When hexagonal Nb3TaN4 (P-6m2, hexagonal) is calculated with PET-MAD-S 1.6 (machine-learned potential), the elastic constant C44 is 179.0 GPa. When trigonal Hg2Cd2S3Te (P3m1, trigonal) is calculated with Stillinger-Weber (force field), the elastic constant C44 is 23.61 GPa. We ran PET-OMat-S (machine-learned potential) on tetragonal Al3NiRhRu (P4mm, tetragonal) and found that its elastic constant C44 is 105.8 GPa, its Poisson's ratio (Hill average) is 0.261, its longitudinal speed of sound in a polycrystal is 6.577 km/s, its transverse speed of sound in a polycrystal is 3.741 km/s and its elastic Debye temperature is 525.6 K. Experimentally, unstrained ZrN (B1, Fm-3m) has a Debye temperature of 515 K (calorimetric, computed per mole of metal atoms only, low-temperature specific heat). When ZrN (Fm-3m) (on the lattice of TiN) is calculated with DFT (PBEsol), the elastic constant C44 is 125.8 GPa, the Poisson's ratio (Hill average) is 0.330, the longitudinal speed of sound in a polycrystal is 10.40 km/s, the transverse speed of sound in a polycrystal is 5.236 km/s and the elastic Debye temperature is 831.2 K. We ran PET-OMat-S (machine-learned potential) on trigonal Ni3CoSi2 (P-3m1, trigonal) and found that its elastic constant C44 is 60.52 GPa. We ran SevenNet-l3i5 (machine-learned potential) on InAlBi2 (P3m1) and found that its elastic constant C44 is 8.29 GPa, its Poisson's ratio (Hill average) is 0.378, its longitudinal speed of sound in a polycrystal is 2.660 km/s, its transverse speed of sound in a polycrystal is 1.178 km/s and its elastic Debye temperature is 118.6 K. When RbC8 (P6/mmm) is calculated with PET-MAD-S 1.6 (machine-learned potential), the elastic constant C44 is 1.09 GPa. Measurements on InSb (F-43m) find a Poisson's ratio of 0.298 (isotropic average of measured elastic constants), a longitudinal speed of sound of 3.66 km/s (298 K) and a transverse speed of sound of 1.91 km/s (293 K). Measurements on InSb (zincblende, F-43m) find a Knoop hardness of 223 kgf/mm² (300 K) and a Debye temperature of 205 K (from elastic constants, referred to 0 K). When wurtzite InSb is calculated with SevenNet-0 (machine-learned potential), the elastic constant C44 is 11.37 GPa, the Poisson's ratio (Hill average) is 0.346, the Vickers hardness (empirical estimate) is 1.931 GPa, the longitudinal speed of sound in a polycrystal is 3.177 km/s, the transverse speed of sound in a polycrystal is 1.543 km/s and the elastic Debye temperature is 155.5 K. When Li2MgSb2O7 (I4/mmm) is calculated with SevenNet-l3i5+D3(BJ) (machine-learned potential), the elastic constant C44 is 52.85 GPa, the Poisson's ratio (Hill average) is 0.241, the longitudinal speed of sound in a polycrystal is 6.537 km/s, the transverse speed of sound in a polycrystal is 3.820 km/s and the elastic Debye temperature is 559.3 K. We ran MACE-MPA-0 (machine-learned potential) on trigonal Hg5Mg3S7Se (P3m1, trigonal) and found that its elastic constant C44 is 13.02 GPa. When rhombohedral PbCaC2O6 (R-3, rhombohedral) is calculated with MACE-MPA-0 (machine-learned potential), the elastic constant C44 is 25.01 GPa, the Poisson's ratio (Hill average) is 0.338, the longitudinal speed of sound in a polycrystal is 4.697 km/s, the transverse speed of sound in a polycrystal is 2.322 km/s and the elastic Debye temperature is 322.2 K. When CdHgS2 (P-4m2) is calculated with DFT (PBEsol), the elastic constant C44 is 24.75 GPa, the Poisson's ratio (Hill average) is 0.376, the longitudinal speed of sound in a polycrystal is 3.646 km/s, the transverse speed of sound in a polycrystal is 1.627 km/s and the elastic Debye temperature is 186.6 K. We ran MACE-MPA-0 (machine-learned potential) on rhombohedral BiKO2 (R-3m, rhombohedral) (fixed RbBiO2 cell) and found that its elastic constant C44 is 20.40 GPa, its Poisson's ratio (Hill average) is 0.251, its longitudinal speed of sound in a polycrystal is 3.897 km/s, its transverse speed of sound in a polycrystal is 2.248 km/s and its elastic Debye temperature is 277.0 K. When TaNb2WB4 (R3m) is calculated with PET-OMAD-S (machine-learned potential), the elastic constant C44 is 182.9 GPa. We ran Stillinger-Weber (force field) on trigonal ZnCd2S2Se (P3m1, trigonal) and found that its elastic constant C44 is 32.04 GPa, its Poisson's ratio (Hill average) is 0.281, its longitudinal speed of sound in a polycrystal is 4.856 km/s, its transverse speed of sound in a polycrystal is 2.682 km/s and its elastic Debye temperature is 309.1 K. When GeSSe (P63mc) is calculated with PET-OMat-S+D3(BJ) (machine-learned potential), the elastic constant C44 is 11.60 GPa and the Poisson's ratio (Hill average) is 0.270. When rhombohedral AlGaScInO6 (R3, rhombohedral) is calculated with MACE-MPA-0 (machine-learned potential), the elastic constant C44 is 81.06 GPa, the Poisson's ratio (Hill average) is 0.303, the longitudinal speed of sound in a polycrystal is 7.391 km/s, the transverse speed of sound in a polycrystal is 3.931 km/s and the elastic Debye temperature is 590.1 K. We ran PET-OMat-S (machine-learned potential) on rhombohedral Al5P2As3 (R3m, rhombohedral) and found that its elastic constant C44 is 37.13 GPa, its Poisson's ratio (Hill average) is 0.257, its Vickers hardness (empirical estimate) is 6.337 GPa, its longitudinal speed of sound in a polycrystal is 6.414 km/s, its transverse speed of sound in a polycrystal is 3.667 km/s and its elastic Debye temperature is 430.1 K. In experiments on unstrained FeSi (P213), the C44 is 125.2 GPa (single crystal, 300 K) and the Debye temperature is 520 K. When cubic FeSi (P213, cubic) (fixed RuSi cell) is calculated with DFT (PBEsol), the elastic constant C44 is 86.92 GPa, the largest spin moment on one atom is 1.148 μB, the Poisson's ratio (Hill average) is 0.151, the longitudinal speed of sound in a polycrystal is 5.575 km/s, the transverse speed of sound in a polycrystal is 3.575 km/s and the elastic Debye temperature is 498.5 K. When Sc2InGa2N5 (R-3m) is calculated with PET-MAD-S 1.6 (machine-learned potential), the elastic constant C44 is 103.0 GPa, the Poisson's ratio (Hill average) is 0.284, the longitudinal speed of sound in a polycrystal is 7.558 km/s, the transverse speed of sound in a polycrystal is 4.152 km/s and the elastic Debye temperature is 624.2 K. We ran PET-OMat-S (machine-learned potential) on rhombohedral Pb2InAgLi4 (R-3m, rhombohedral) and found that its elastic constant C44 is 12.45 GPa. We ran MACE-MPA-0+D3(BJ) (machine-learned potential) on rhombohedral Ga3LuO6 (R3, rhombohedral) and found that its elastic constant C44 is 68.37 GPa. When SnGe (P63mc) is calculated with GFN1-xTB (tight binding), the elastic constant C44 is 19.33 GPa, the Poisson's ratio (Hill average) is 0.339, the Vickers hardness (empirical estimate) is 3.527 GPa, the longitudinal speed of sound in a polycrystal is 4.128 km/s, the transverse speed of sound in a polycrystal is 2.039 km/s and the elastic Debye temperature is 223.7 K. We ran PET-OMAD-S (machine-learned potential) on rhombohedral Ti3Zr2Hf2N7 (R3m, rhombohedral) and found that its elastic constant C44 is 186.4 GPa, its Poisson's ratio (Hill average) is 0.256, its longitudinal speed of sound in a polycrystal is 7.120 km/s, its transverse speed of sound in a polycrystal is 4.079 km/s and its elastic Debye temperature is 614.0 K. We ran PET-OMat-S (machine-learned potential) on Co6Ir (P-3m1) and found that its elastic constant C44 is 84.91 GPa, its Poisson's ratio (Hill average) is 0.263, its longitudinal speed of sound in a polycrystal is 5.340 km/s, its transverse speed of sound in a polycrystal is 3.027 km/s and its elastic Debye temperature is 442.8 K. We ran PET-OMat-S (machine-learned potential) on Cd2Zn3S4Se (R3m) and found that its elastic constant C44 is 18.27 GPa. We ran PET-OMat-S (machine-learned potential) on tetragonal Cd3AgAu3Co (P4mm, tetragonal) and found that its elastic constant C44 is 36.45 GPa. We ran PET-OMat-S+D3(BJ) (machine-learned potential) on trigonal GaIn3Se4 (P3m1, trigonal) and found that its elastic constant C44 is 7.64 GPa. We ran DFT (PBE) on tetragonal Ga2AlAs2Bi (I-4m2, tetragonal) (remark: doubtful) and found that its elastic constant C44 is 36.58 GPa, its Poisson's ratio (Hill average) is 0.264, its longitudinal speed of sound in a polycrystal is 4.074 km/s, its transverse speed of sound in a polycrystal is 2.306 km/s and its elastic Debye temperature is 255.7 K. When rhombohedral BiCa6Na2SbO12 (R-3, rhombohedral) is calculated with SevenNet-l3i5 (machine-learned potential), the elastic constant C44 is 49.30 GPa, the Poisson's ratio (Hill average) is 0.278, the longitudinal speed of sound in a polycrystal is 5.552 km/s, the transverse speed of sound in a polycrystal is 3.079 km/s and the elastic Debye temperature is 424.4 K. When trigonal GeTiCSn (P3m1, trigonal) is calculated with MACE-MPA-0 (machine-learned potential) (remark: doubtful: it relaxed to a cell whose proportions differ from the given one's by over 8%), the elastic constant C44 is 12.88 GPa, the Poisson's ratio (Hill average) is 0.415, the longitudinal speed of sound in a polycrystal is 4.128 km/s, the transverse speed of sound in a polycrystal is 1.575 km/s and the elastic Debye temperature is 199.5 K. Experiment gives Fe (Im-3m) a longitudinal speed of sound of 5.85 km/s (plate (bulk) velocity), a transverse speed of sound of 3240 m/s (298 K, Armco iron) and a Debye temperature of 460 K (298 K, calorimetric, from heat capacity). Experiment gives Fe (α, bcc, Im-3m) a Poisson's ratio of 0.28. When cubic Fe (Fm-3m, cubic) is calculated with RPBE (remark: doubtful), the elastic constant C44 is 229.8 GPa, the Poisson's ratio (Hill average) is 0.245, the longitudinal speed of sound in a polycrystal is 7.388 km/s, the transverse speed of sound in a polycrystal is 4.292 km/s and the elastic Debye temperature is 648.7 K.